compound  symmetry  system  experimental value  functional  remark  result
TiVPtS6  Cm, monoclinic  -3% (010) biaxial strain  -  rev-vdW-DF2  -  volume 18 Å³ per atom
BaOsGeO6  P312, trigonal  -  -  HSE06  -  calculated band gap E_g 1.5 eV
C4H16Cl6N2Pt  Immm  at 2 GPa  -  r2SCAN+rVV10  -  calculated smallest direct gap 2.452 eV
SnH2F2  C2/c, monoclinic  P = 4 GPa  -  PBEsol+D3(BJ)  -  calculated band gap E_g 4.5 eV
Ti3C2Si MAX phase  -  applied [11-20]–[0001] shear of +1.5%  unstrained Ti3C2Si (P63/mmc): band gap 0 eV (a metal, no gap)  PBEsol  -  calculated band gap E_g 0.0 eV
TaVIr2  I4/mmm  -  -  PBEsol  -  density of states within about 0.4 eV of the Fermi energy 0.963 states/eV per atom
In2GaPAs2  Imm2, orthorhombic  -  -  MACE-MPA-0 (machine-learned potential)  without LO-TO splitting  highest Γ-point phonon frequency 309 cm-1
KLaFeCl6  P312, trigonal  -  -  PBEsol  -  net magnetic moment μ 0.4 μB/atom
C18H4Br4N4S4  P-1, triclinic  -  -  GAM  doubtful: it includes the strain energy of another functional's geometry  formation energy 0.0 eV per atom
ordered Cd0.75Mg0.25S0.5Se0.5  Cmmm, orthorhombic  +1% uniaxial strain parallel to [010]  -  r2SCAN  -  d_max from Mg to its first coordination shell 2.785 angstrom; avg. transverse strain ε_T -0.271 %
ordered Mg0.5Zn1.5SnO3  P4mm, tetragonal  -  -  SG4  -  lowest photon energy hν with α ≥ 10 μm⁻¹ 2.358 eV; reflectance at 589 nm 22.35 %; index of refraction at 589 nm 2.760; 589 nm extinction coefficient 0.284; index of refraction at 193 nm 1.762; 193 nm extinction coefficient 1.254
Ruddlesden-Popper strontium orthotitanate  -  +0.5% (001) biaxial strain  unstrained Sr2TiO4 (I4/mmm): volume 13.58 Å³/atom (diffraction)  CHGNet 0.3.0 (machine-learned potential)  -  volume 14 Å³ per atom
SrZnBiF  P4/nmm  +1.5% biaxial strain in the (001) plane  -  r2SCAN  -  volume 23 Å³ per atom
ordered Sn0.5Si0.5O2  P312, trigonal  -1.5% (0001) biaxial strain  -  r2SCAN  -  a 5.220 angstrom; c-axis length 19.36 angstrom; ρ 3.065 g/cm3; relative change in the (0001) interplanar spacing 0.970 %
HfPd7  Fm-3m, cubic  P = 3 GPa  -  PBEsol  -  Poisson's ratio (Voigt–Reuss–Hill average) 0.346; polycrystalline longitudinal sound velocity 4.963 km/s; polycrystalline shear wave velocity 2.410 km/s; Debye temperature from elastic constants 328.0 K
ordered In0.5Al0.5P0.25As0.75  Cmmm, orthorhombic  P = 2 GPa  -  PBEsol  -  density of states within about 0.2 eV of the Fermi energy 0.457 states/eV per atom